crystal	symmetry	case	functional	result
SrAlSi	P-6m2	(11-22) surface	r²SCAN	E_surf 0.8 J/m^2
Ni16Si31B	I-43m	-	r²SCAN	formation enthalpy -0.3 eV atom⁻¹
PdSn4(10-11) slab	P3121	-	r²SCAN	E_surf 0.5 J/m^2
UNiSi2	Cmcm	-	r²SCAN	formation enthalpy -0.7 eV atom⁻¹
Y4Th3RuGe2Si10	Pm	-	r²SCAN	formation enthalpy -0.7 eV atom⁻¹
Cs3Sc2Br9	P63/mmc	-	HSE06	magnetization M 0.0 μB per atom
Sr2LaAlO5	C2	-	r2SCAN+U ΔSCF, scaled to measurement	estimated lowest 4f→5d absorption energy of Ce³⁺ 2.73 eV
TiCoP	Pnma	-	r²SCAN	formation enthalpy -1.1 eV atom⁻¹
BeNiF6	Pbca	-	r2SCAN+rVV10	bulk modulus 36 GPa
LiY7Ir16O48	P-31m	-	a learned potential, on a structure that the potential relaxed and DFT didn't	V_MLIP (MLIP-relaxed geometry, not DFT-relaxed) 12.21 Å^3/atom; MLIP formation energy (MLIP-relaxed structure, no DFT relaxation) -1.522 eV atom⁻¹; MLP-predicted formation energy with respect to competing phases for a structure relaxed by the MLP only, without DFT 116 meV/atom
Ba16HgHf3O24	P-1	-	r2SCAN0	formation enthalpy -2.9 eV atom⁻¹
Be2Ge3As2Te	P-4m2	-	an optimally tuned hybrid with spin-orbit coupling	theoretical bandgap 1.1 eV
LuHgHf2N2	P63/mmc	-	r²SCAN	bulk modulus 171 GPa
Y2MgPdO6	P21/c	-	r²SCAN	formation enthalpy -2.7 eV atom⁻¹
MgB2C2	Pbcm	-	r²SCAN	magnetization M 0.0 μB per atom
TaPt5Zn	P4/mmm	-	r²SCAN	magnetization M 0.0 μB per atom
CuSc15Ge8Se32	C2/m	-	r2SCAN+rVV10	mass per unit volume 4.56 g/cc; energy relative to the most stable decomposition products 100 meV/atom; cohesive energy 4.62 eV atom⁻¹; electronic DOS g(EF) 0.06 per eV per atom
CsLuTe2	P63/mmc	-	r2SCAN+rVV10	V/N 37 Å^3/atom
Cu9O10	P-1	(001) surface	r2SCAN+U+rVV10	work function Φ 6.5 eV
Ac3AlN	Pm-3m	-	r²SCAN	formation enthalpy -0.7 eV atom⁻¹
RbHgF3	P63cm	-	HSE06	magnetization M 0.0 μB per atom
SrB2O2S2	Pbcn	-	r²SCAN	bulk modulus 30 GPa
MgAl2Te3Se	Aem2	-	r2SCAN+rVV10	formation enthalpy -0.8 eV atom⁻¹
VRh4Zn4Ga	Amm2	-	r²SCAN	V/N 13 Å^3/atom
ZrC8	P6/mmm	-	r²SCAN	formation enthalpy 0.2 eV atom⁻¹
Re2Au5Al2Si2	I4/mmm	-	r²SCAN	formation enthalpy -0.3 eV atom⁻¹
calcium hexafluorosilicate	P63/m	-	a hybrid's calculation of manganese's light (HSE06 ΔSCF on r2SCAN+U's structure, scaled to measurement)	Mn²⁺ photoluminescence (PL) energy 2.5 eV
CsScRu(CN)6	F-43m	-	r²SCAN	mass per unit volume 2.35 g/cc; energy relative to the most stable decomposition products 32 meV/atom; cohesive energy 6.08 eV atom⁻¹
Sr29La2O32	C2/m	(22-1) surface	r²SCAN	E_surf 0.8 J/m^2
aluminum oxyfluoride	Pmn21	-	HSE06	theoretical bandgap 6.5 eV
AcWO4Cl	C2/m	-	r²SCAN	mass per unit volume 5.71 g/cc; energy relative to the most stable decomposition products 44 meV/atom; cohesive energy 6.34 eV atom⁻¹
Cs3ZnVSe5	C2/m	-	r2SCAN+rVV10	formation enthalpy -1.2 eV atom⁻¹